Ba4As3 (I-43d) | PBEsol | average volume per atom: 34 Å^3/atom
Ti2NbCN2 (P-3m1), ε_biax = -4.5% in the (0001) plane | PBEsol | average volume per atom: 9 Å^3/atom
Cs4SrMn3F12 (R-3m) | PBE+U | average volume per atom: 20 Å^3/atom
GaAl3N4 (P-43m) | PBEsol | average volume per atom: 11 Å^3/atom
AuMn (Pm-3m) | PBEsol (remark: not the ground state) | average volume per atom: 16 Å^3/atom
BaTiS3 (P4mm) | MACE-MPA-0 (machine-learned potential) | average volume per atom: 23 Å^3/atom [measured: BaTiS3 (P63/mmc): volume 22.92 Å³/atom (diffraction)]
SrAu5 (P6/mmm), +0.75% strain applied along the [0001] axis | PET-OMat-S (machine-learned potential) | average volume per atom: 22 Å^3/atom [measured: unstrained SrAu5 (P6/mmm): volume 21.10 Å³/atom (diffraction)]
Zr3V2Si3 (Cmcm) | PBE | average volume per atom: 17 Å^3/atom
LaYNb2O8 (C2) | PBE | average volume per atom: 13 Å^3/atom
TaNbC2 (R-3m) | PBEsol | average volume per atom: 11 Å^3/atom
MnPtCoNi5 (Pmmm) | PBEsol | average volume per atom: 11 Å^3/atom
HgZnSSe (R3m), P = 2 GPa | PBE | average volume per atom: 24 Å^3/atom
Fe3CoPt3Ni5 (Pmmm) | MACE-MPA-0 (machine-learned potential) | average volume per atom: 13 Å^3/atom
PbSn4Se5 (I4/mmm), ε_biax = -1.2% in the (001) plane | PBEsol | average volume per atom: 26 Å^3/atom
EuGaAl3 (I-4m2), ε_biax = +2% in the (001) plane | SevenNet-l3i5 (machine-learned potential) | average volume per atom: 22 Å^3/atom
Cd3SeTe2 (Cm), Cm atomic arrangement with 39% mixed pairs | PBE+D3 | average volume per atom: 33 Å^3/atom
Pd3Bi2Se2 (C2/m) | LDA | average volume per atom: 21 Å^3/atom
CoPtCu (P3m1), -0.8% biaxial strain in the (0001) plane | MACE-MPA-0 (machine-learned potential) | average volume per atom: 13 Å^3/atom
MnCoPt4Al2 (R-3m), P = 15 GPa | PBEsol | average volume per atom: 13 Å^3/atom
AlB3P4 (C2/m) | rVV10 | average volume per atom: 17 Å^3/atom
LaPd3Se4 (Pm-3n), ε_biax = +0.75% in the (110) plane | PBE | average volume per atom: 23 Å^3/atom
Au4SrP2 (R-3m) | LDA | average volume per atom: 19 Å^3/atom
CuBiO3 (R-3c), at 6 GPa | PBEsol | average volume per atom: 12 Å^3/atom
Al3PAs2 (I-4m2), +2.4% strain applied along the [001] axis | SCAN | average volume per atom: 22 Å^3/atom